{"compound": "TaW2N3", "space_group": "P31m", "method": "PET-OMAD-S (machine-learned potential)", "GH [GPa]": 66.05, "Young's modulus E in the Hill approximation [GPa]": 183.4, "elastic stiffness coefficient c11 [GPa]": 325.6, "elastic stiffness coefficient c12 [GPa]": 199.7, "elastic stiffness coefficient c13 [GPa]": 252.4, "elastic stiffness coefficient c33 [GPa]": 523.0}
{"compound": "TiIrRhCu", "space_group": "F-43m", "method": "HSE06", "lowest optical-branch frequency at the BZ center (negative for an imaginary mode) [cm⁻¹]": 165.4}
{"compound": "LiCdGaTe3", "space_group": "Cm", "method": "PBEsol", "ΔEf [eV per atom]": -0.50}
{"compound": "BaSrHgP₂", "space_group": "Cmc2₁", "method": "PBE0", "remark": "without LO-TO splitting", "ω_max(Γ) [cm⁻¹]": 256}
{"compound": "CaNaSCl", "space_group": "R3m", "method": "rVV10", "lowest optical-branch frequency at the BZ center (negative for an imaginary mode) [cm⁻¹]": 99.90}
{"compound": "ordered Sn₀.₅Ge₀.₅O₂", "space_group": "I-4m2", "system": "(001) in-plane biaxial strain of -2.4%", "method": "PBEsol on HSE06 bands with spin–orbit coupling", "electron mobility (directional average, 300 K) [cm²/Vs]": 291.1, "electron mobility at 300 K averaged over directions in the strained plane [cm²/Vs]": 279.6, "electron mobility μe normal to the strain plane at 300 K [cm²/Vs]": 313.9}
{"compound": "MgSiF6", "space_group": "Fm-3m", "method": "r2SCAN", "V/N [Å^3/atom]": 12.3}
{"compound": "TaMo", "space_group": "Amm2", "method": "LDA", "mean density of states in a window of roughly ±0.2 eV centred on EF [states/eV per atom]": 0.753}
{"compound": "WS₂", "space_group": "R-3m", "method": "optB86b-vdW", "mean density of states in a window of roughly ±0.2 eV centred on EF [states/eV per atom]": 0.359, "mean carrier speed at the Fermi energy [10⁵ m/s]": 4.539}
{"compound": "Ba₂TaVN₆", "space_group": "Amm2", "method": "PBEsol", "highest phonon frequency at q = 0 for the cell used in the calculation [cm⁻¹]": 1181}
{"compound": "TaMo₇", "space_group": "P4/mmm", "method": "AM05", "remark": "doubtful", "mean density of states in a window of roughly ±0.2 eV centred on EF [states/eV per atom]": 0.495}
{"compound": "AgInTe2", "space_group": "I-42d", "experiment": "volume = 33.02 Å³/atom (diffraction)", "method": "PET-MAD-S 1.6 (machine-learned potential)", "V/N [Å^3/atom]": 34.0}
{"compound": "rock-salt CdS", "space_group": "Fm-3m", "system": "(110) in-plane biaxial strain of -1%", "experiment": "CdS (F-43m): highest zone-centre phonon = 246 cm⁻¹ (film, 4.1 nm, 100 K, in situ resonant Raman)", "method": "rVV10", "remark": "without LO-TO splitting", "ω_max(Γ) [cm⁻¹]": 144}
{"compound": "Ag₃BiTe₄", "space_group": "C2/m", "method": "r2SCAN+SOC", "mean density of states in a window of roughly ±0.2 eV centred on EF [states/eV per atom]": 0.380}
{"compound": "CrMo₂Ir₆Zn₃", "space_group": "Cmmm", "method": "PBEsol", "ΔEf [eV per atom]": -0.26}
{"compound": "ordered Ga₀.₄Al₀.₆As₀.₈P₀.₂", "space_group": "R3m", "method": "PBEsol", "V/N [Å^3/atom]": 22.3}
{"compound": "RuRh₂Pt", "space_group": "I-4m2", "method": "SevenNet-l3i5 (machine-learned potential)", "GH [GPa]": 92.99, "Young's modulus E in the Hill approximation [GPa]": 251.6, "elastic stiffness coefficient c11 [GPa]": 360.3, "elastic stiffness coefficient c12 [GPa]": 245.2, "elastic stiffness coefficient c13 [GPa]": 247.3, "elastic stiffness coefficient c33 [GPa]": 364.7}
{"compound": "HfNiP", "space_group": "P-6m2", "method": "r2SCAN", "mean density of states in a window of roughly ±0.2 eV centred on EF [states/eV per atom]": 0.514, "mean carrier speed at the Fermi energy [10⁵ m/s]": 4.409}
{"compound": "Pb2Mg2S3Se", "space_group": "Pmm2", "method": "PET-MAD-S 1.6 (machine-learned potential)", "ΔEf [eV per atom]": -0.98}
{"compound": "Co₅Al₂", "space_group": "R-3m", "method": "SevenNet-0 (machine-learned potential)", "elastic stiffness coefficient c44 [GPa]": 62.95, "Poisson's ratio (Voigt–Reuss–Hill average)": 0.384, "vL (polycrystal) [km s⁻¹]": 6.331, "polycrystalline shear wave velocity [km s⁻¹]": 2.744, "θD^el [K]": 409.7}
{"compound": "ordered ZnSn₀.₅Si₀.₅SbP", "space_group": "P1", "method": "r2SCAN+rVV10", "remark": "doubtful: it includes the strain energy of another functional's geometry", "mixing enthalpy with respect to I-4 Zn₂SnSiP₄ and I-4 Zn₂SnSiSb₄ [meV/atom]": 31.18}
{"compound": "ordered Ta₀.₂₅Nb₀.₇₅NO", "space_group": "P1", "method": "r2SCAN", "V/N [Å^3/atom]": 10.7}
{"compound": "RuRh₃", "space_group": "Cmmm", "method": "HSE06", "B0 [GPa]": 312}
{"compound": "W₄Mo₃", "space_group": "R-3m", "method": "HSE06", "remark": "doubtful: it includes the strain energy of another functional's geometry", "ΔEf [eV per atom]": -0.01}